When trigonal TaMoSi$_2$C$_4$ (P3m1, trigonal) (under 2 GPa) is calculated with WC, the electronic density of states near the Fermi level (within about 0.2 eV) is 0.399 states/eV per atom. We ran LDA on Mg2Ge3ZnO6 (Pm) and found that its computed smallest direct gap is 1.695 eV. When monoclinic ordered TiS$_{0.8}$Se$_{1.2}$ (C2/m, monoclinic) (C2/m-ordered, unlike-pair fraction 23%) is calculated with TM (remark: doubtful: it includes the strain energy of another functional's geometry), the configurational energy relative to the ordered C2/m structure containing 53% unlike pairs is 1.820 meV/atom. We ran evGW@r2SCAN on tetragonal CdB$_2$O$_4$ (I4/m, tetragonal) (uniaxial ε_[001] = -3.6%, ε$_⊥$ = 0) and found that its computed VBM–CBM gap is 5.6 eV. When triclinic C$_{52}$H$_{32}$N$_6$ (P$\bar{1}$, triclinic) (under 1 GPa) is calculated with HSE06+D3, the volume is 10 Å3/atom. In the lab, C52H32N6 (P-1) at ambient pressure shows a volume of 10.63 Å³/atom (295 K, diffraction). We ran PBEsol on Co2NiPd (P21/m) and found that its ΔH$_f$ is 0.1 eV/atom. When monoclinic Ti$_2$NbAl$_9$ (C2/m, monoclinic) (biaxially strained by +1% in the (001) plane) is calculated with PBEsol, the electronic density of states near the Fermi level (within about 0.4 eV) is 0.357 states/eV per atom, the E$_{strained}$ − E$_{unstrained}$ is 2.229 meV/atom and the half-trace of the in-plane stress tensor (compression negative) is 2.415 GPa. We ran r2SCAN on CuFe2Si (Fm-3m) (remark: doubtful; without LO-TO splitting) and found that its highest phonon wavenumber at q = 0 (without LO–TO splitting) is 309 1/cm. When rhombohedral Gd$_2$C (R$\bar{3}$m, rhombohedral) (-1% [0001] uniaxial strain) is calculated with PBEsol, the magnetic moment is 5.1 Bohr magnetons per atom. When unstrained Gd2C (anti-CdCl2-type layered rhombohedral, R-3m) is measured, the saturation moment per atom is 5.2 μB (single crystal, 2 K, vibrating sample magnetometry). We ran r2SCAN+rVV10 on tetragonal BiFeO$_3$ (+1.5% [100] uniaxial strain) (remark: doubtful) and found that its harmonic average of the effective mass of holes over crystal directions is 3.014 m_e. When VNi2Si2 (I4/mmm) is calculated with r2SCAN+SOC, the magnetic moment is 0.2 Bohr magnetons per atom. We ran PET-OMat-S (machine-learned potential) on orthorhombic Nb$_5$VRhNi (Pmm2, orthorhombic) and found that its lowest zone-center optical phonon frequency (negative if imaginary) is 117.3 1/cm. We ran PET-OMat-S (machine-learned potential) on orthorhombic PbCdSn$_2$Te$_4$ (Imma, orthorhombic) and found that its bulk modulus B is 40 GPa. When monoclinic ordered LaZnAl$_{0.75}$In$_{0.25}$ (Pm, monoclinic) is calculated with PBEsol, the electronic density of states near the Fermi level (within about 0.4 eV) is 0.619 states/eV per atom. We ran PBEsol on tetragonal ordered Sn$_{0.8}$Ge$_{0.2}$Te (I4/mmm, tetragonal) and found that its ΔH$_f$ is -0.2 eV/atom. We ran PBEsol on rhombohedral BaVCl$_6$ (R$\bar{3}$, rhombohedral) and found that its maximum atom-resolved spin moment is 1.032 Bohr magnetons. We ran HSE06 on orthorhombic Y$_3$HfN$_4$ (Cmmm, orthorhombic) (remark: doubtful: it includes the strain energy of another functional's geometry) and found that its ΔH$_f$ is -1.9 eV/atom. We ran PBEsol on HfMo8 (I4/mmm) and found that its volume is 16 Å3/atom. When trigonal MgGeZnSe$_3$ (P3m1, trigonal) is calculated with WC, the volume is 20 Å3/atom. When tetragonal TaW$_2$Mo$_{13}$ (P4/mmm, tetragonal) is calculated with PBEsol (remark: doubtful), the electronic density of states near the Fermi level (within about 0.4 eV) is 0.583 states/eV per atom. We ran PBEsol on tetragonal MgY$_2$Ag (P4/mmm, tetragonal) and found that its electronic density of states near the Fermi level (within about 0.2 eV) is 0.984 states/eV per atom and its mean Fermi velocity ⟨v$_F$⟩ is 2.530 10⁵ m/s. When monoclinic ZnGa$_2$SeTe$_3$ (C2, monoclinic) is calculated with r2SCAN, the configurational energy relative to the ordered P1 structure containing 50% unlike pairs is -0.748 meV/atom. When SrAu2GeS2Se2 (P21212) (P21212 order with 54% unlike pairs) is calculated with WC, the harmonic average of the effective mass of holes over crystal directions is 0.629 m_e. When W6PtCu (P4/mmm) is calculated with EAM (force field), the C44 is 77.62 GPa, the Hill-averaged Poisson ratio is 0.398, the longitudinal sound velocity v$_l$ (polycrystalline) is 3.367 km s⁻¹, the v$_t$ (polycrystal) is 1.387 km s⁻¹ and the Debye characteristic temperature from elastic data is 182.9 K. When orthorhombic Lu$_3$In$_5$ (Cmmm, orthorhombic) is calculated with r2SCAN, the electronic density of states near the Fermi level (within about 0.2 eV) is 0.442 states/eV per atom, the G$_{VRH}$ is 34.01 GPa, the isotropic Young's modulus in the Voigt–Reuss–Hill (VRH) scheme is 86.79 GPa, the Hill-averaged Poisson ratio is 0.276, the longitudinal sound velocity v$_l$ (polycrystalline) is 3.417 km s⁻¹ and the v$_t$ (polycrystal) is 1.901 km s⁻¹. When rhombohedral Pd$_3$Ni$_3$Ag$_2$AuIn$_6$ (R3, rhombohedral) is calculated with r2SCAN, the electronic density of states near the Fermi level (within about 0.4 eV) is 0.475 states/eV per atom. When tetragonal MnCu$_2$Ga (P4/mmm, tetragonal) is calculated with MACE-MPA-0 (machine-learned potential) (remark: not the ground state), the G$_{VRH}$ is 44.11 GPa, the isotropic Young's modulus in the Voigt–Reuss–Hill (VRH) scheme is 117.3 GPa, the energy per atom referenced to the Fm$\bar{3}$m structure is -16.22 meV/atom, the Hill-averaged Poisson ratio is 0.330, the longitudinal sound velocity v$_l$ (polycrystalline) is 4.663 km s⁻¹ and the v$_t$ (polycrystal) is 2.350 km s⁻¹. When orthorhombic CaAg$_2$ (Imma, orthorhombic) (biaxially strained by -1% in the (001) plane) is calculated with PBEsol, the E$_{strained}$ − E$_{unstrained}$ is 0.970 meV/atom and the half-trace of the in-plane stress tensor (compression negative) is -0.644 GPa. When orthorhombic MoRu$_4$Co$_3$ (Cmm2, orthorhombic) (under 4.5 GPa) is calculated with PBEsol, the magnetic moment is 0.1 Bohr magnetons per atom. We ran PBEsol on tetragonal Co$_2$IrNi$_3$Ga$_2$ (P$\bar{4}$m2, tetragonal) (biaxially strained by +1.5% in the (001) plane) and found that its electronic density of states near the Fermi level (within about 0.2 eV) is 0.906 states/eV per atom, its spin polarization near the Fermi level is -49.63 %, its maximum atom-resolved spin moment is 1.499 Bohr magnetons, its E$_{strained}$ − E$_{unstrained}$ is 3.251 meV/atom and its half-trace of the in-plane stress tensor (compression negative) is 2.699 GPa. We ran PET-OMat-S (machine-learned potential) on tetragonal ordered PbGeS$_{0.5}$Se$_{1.5}$ (I4/mmm, tetragonal) (under 4 GPa) and found that its volume is 24 Å3/atom. We ran optB88-vdW on RhCo2Ru2Al5 (P4/mmm) and found that its ΔH$_f$ is -0.7 eV/atom.